Task: estimate the PBE0@PBE result for the (11-20) surface of MgZnTe2 (R3m) (8.8 Å film).
Answer: computed band gap 3.6 eV

Q: What does HSE06@PBE give for a sheet of tetragonal BiOCl (P4/nmm) (1 layer)?
A: The computed band gap is 3.8 eV.
Experiment gives bulk BiOCl (P4/nmm) a band gap of 3.4 eV (optical gap).

Q: What does PBE+D3(BJ) give for LiSbTe2 (11-20) (R-3m) (6.4-Å-thick slab)?
A: The computed band gap is 0.0 eV.

Q: What does GGA-PBE give for Sn (0001) (P63/mmc) (film thickness: 3.8 Å, termination: H)?
A: The computed band gap is 0.4 eV.
Experimentally, bulk Sn (α) has a band gap of 0.0 eV (300 K, direct).

Q: What does WC give for SnPb2Se2Te (100) (Immm) (6.5-Å-thick slab)?
A: The computed band gap is 0.0 eV.

Task: estimate the mBJ result for chalcopyrite AgInS2 (I-42d).
Answer: computed band gap 1.4 eV
When AgInS2 (I-42d) is measured, the band gap is 1.9 eV (chalcopyrite).

Task: estimate the HSE06@PBE result for ZB GaAs (110) (12.2-Å-thick slab).
Answer: computed band gap 1.4 eV
In the lab, bulk GaAs (F-43m) shows a band gap of 1.43 eV (bulk).

Q: What does GGA-PBE give for GeSi5 (010) (Imm2) (film thickness: 17.4 Å, termination: H)?
A: The computed band gap is 0.9 eV.

Task: estimate the GGA-PBEsol result for intermetallic VMo3 (010) (Cmmm) (8.8-Å-thick slab).
Answer: computed band gap 0.0 eV

Task: estimate the GGA-PBE result for ordered Mg0.5Zn0.5Se (11-20) (P3m1) (8.3-Å-thick slab).
Answer: computed band gap 2.4 eV

Q: What does PBE0 give for Hf2ZrPtS8 (hafnium zirconium platinum sulfide) (P-1)?
A: The computed band gap is 1.9 eV.

Task: estimate the HSEsol result for ordered Si0.5Ge0.5O2 (P21).
Answer: computed band gap 6.1 eV